Calculated properties

Calculations on AgCu2Sn (space group P-6m2, No. 187) ((0001) plane strained biaxially by +0.8%) with LDA yield a density of states within about 0.2 eV of the Fermi level of 0.416 states/eV per atom, a mean Fermi velocity of 9.243 10⁵ m/s, an energy relative to the unstrained cell of 1.289 meV/atom and a mean in-plane stress, positive in tension of 1.263 GPa.
Calculations on WSeTe (space group Pm) (+1% biaxial strain in the (001) plane) with optB88-vdW yield a density of states within about 0.4 eV of the Fermi level of 0.298 states/eV per atom, an energy relative to the unstrained cell of 3.092 meV/atom and a mean in-plane stress, positive in tension of 1.745 GPa.
With r²SCAN, we obtain for Lu4Ti3O12 (space group R-3) a computed smallest direct gap of 3.126 eV.
Calculations on ilmenite-type MnNiO3 (space group R-3) (-0.8% biaxial strain in the (11-20) plane) with MACE-MPA-0+D3(BJ) (machine-learned potential) yield a volume of 9.8 Å³/atom.
Experiment gives unstrained SiO2 (P42/mnm) an optical gap of 8.75 eV (single crystal, 290 K, optical absorption threshold). With PBE+D3(BJ), we obtain for ideal β-cristobalite SiO2 (+1.2% uniaxial deformation along [001]) a computed smallest direct gap of 5.381 eV.
Calculations on Sc3In2N5 (space group I4/mmm) with PBEsol yield a volume of 11.8 Å³/atom.
Calculations on Al8C3Si3 (space group Cm, No. 8) ((001) plane strained biaxially by +1%) with MACE-MPA-0 (machine-learned potential) yield an energy relative to the unstrained cell of 1.172 meV/atom and a mean in-plane stress, positive in tension of 1.242 GPa.
With r²SCAN+rVV10, we obtain for a 2D slab of ordered W0.5Mo0.5S2 an ionization energy of 6.05 eV.
Calculations on AuAlS2 (space group P63/mmc, No. 194) with PBE yield a density of 6.030 g/cm³, a mean distance to the nearest neighbour of 2.340 Å, a lattice constant a of 3.575 Å, a lattice constant c of 14.33 Å and a mean distance from the S site to its 4 nearest neighbours of 2.396 Å.
Calculations on In6Cr2PtO8 (space group R-3m, No. 166) with PBE+U yield a largest spin moment on one atom of 2.920 μB.
With PBEsol, we obtain for PbFe2TiO6 (space group R3, No. 146) a volume of 11.2 Å³/atom.
Calculations on CaY6Ag (space group P-6m2, No. 187) with r²SCAN yield a density of states within about 0.2 eV of the Fermi level of 1.814 states/eV per atom.
With PBEsol, we obtain for Sc3Al2InN6 (space group P1, No. 1) (P1 configuration) an energy of formation of -1.37 eV/atom.
Calculations on Pb2ZrTiO6 (space group P4mm) with LDA yield a computed smallest direct gap of 1.849 eV.
Calculations on a 2D slab of ScAsSe2Te with r²SCAN yield a computed band gap of 1.37 eV.
With WC, we obtain for PdSe (space group Fm-3m, No. 225) an elastic constant C44 of 7.36 GPa and a Poisson's ratio (Hill average) of 0.404.
With PBE, we obtain for ordered Ga0.75Al0.25As (space group Pmm2, No. 25) ((100) biaxial strain, ε∥ = +2%, ε⊥ = 0) an energy relative to the unstrained cell of 8.896 meV/atom and a mean in-plane stress, positive in tension of 2.871 GPa.
Calculations on PdAuSn4Sb4 (space group C222, No. 21) with PBEsol yield a computed band gap of 0.00 eV.
With PET-OMat-S (machine-learned potential), we obtain for PbSnSSe (space group Pmm2, No. 25) ((001) biaxial strain, ε∥ = -2.25%, ε⊥ = 0) a lowest optical phonon at the zone centre (negative if imaginary) of 42.10 cm⁻¹.
With PBE, we obtain for CoPt2NiSi4 (space group Pm, No. 6) an energy of formation of -0.61 eV/atom.
With LAK, we obtain for Ni3Ag3Sn2 (space group Pm, No. 6) a density of states within about 0.2 eV of the Fermi level of 0.509 states/eV per atom.
Calculations on PbCaZr2O6 (space group P4/mmm, No. 123) with LAK yield an energy of formation of -3.13 eV/atom.
With PBEsol, we obtain for ordered Sn0.125Si0.375Ge0.5 (space group P3m1, No. 156) ((11-20) plane strained biaxially by -0.5%) a volume of 22.8 Å³/atom.
With RPBE, we obtain for HfNbCN (space group R3m, No. 160) (-0.5% uniaxial deformation along [0001]) a density of states within about 0.2 eV of the Fermi level of 0.346 states/eV per atom, a mean Fermi velocity of 6.405 10⁵ m/s, an energy relative to the unstrained cell of 0.401 meV/atom and a uniaxial stress, positive in tension of -1.935 GPa.
Calculations on ordered Ga0.5Al0.5N (space group P3m1, No. 156) with PBE yield a hole mass (harmonic mean over directions) of 0.665 m_e.
Calculations on ordered Mg0.5Zn0.5SnO3 (space group R3, No. 146) ((0001) plane strained biaxially by +1.5%) with PBE yield a hole mass (harmonic mean over directions) of 2.030 m_e.
With HSE06@PBE, we obtain for ordered In0.125Ga0.875Se0.5S0.5 (space group Cm, No. 8) (-2% uniaxial deformation along [010]) a computed band gap of 1.98 eV.
With PBE+D3(BJ), we obtain for ordered WSe1.75Te0.25 (space group P3m1, No. 156) ((0001) plane strained biaxially by +1%) a volume of 20.7 Å³/atom.
Calculations on Pb3NbPO8 (space group R3m, No. 160) with rev-vdW-DF2 yield an energy of formation of -2.04 eV/atom.
With PET-MAD-S 1.6 (machine-learned potential), we obtain for MgSiPAs (space group R3m, No. 160) an elastic constant C44 of 21.99 GPa, a Poisson's ratio (Hill average) of 0.322, a longitudinal speed of sound in a polycrystal of 5.476 km/s, a transverse speed of sound in a polycrystal of 2.804 km/s and an elastic Debye temperature of 330.9 K.
With PBE, we obtain for MoMnB8 (space group P2/m, No. 10) a density of 4.968 g/cm³, a mean distance to the nearest neighbour of 1.826 Å, a lattice constant a of 4.816 Å, a lattice constant b of 2.958 Å, a lattice constant c of 5.569 Å and a β of the conventional cell of 90.08 °.
Experimentally, InSb (F-43m) has a highest zone-centre phonon of 180 cm⁻¹ (zinc blende, Raman spectroscopy). Calculations on zinc-blende InSb (space group F-43m) with PET-OMat-S (machine-learned potential) (remark: without LO-TO splitting) yield a top optical phonon of 161 cm-1.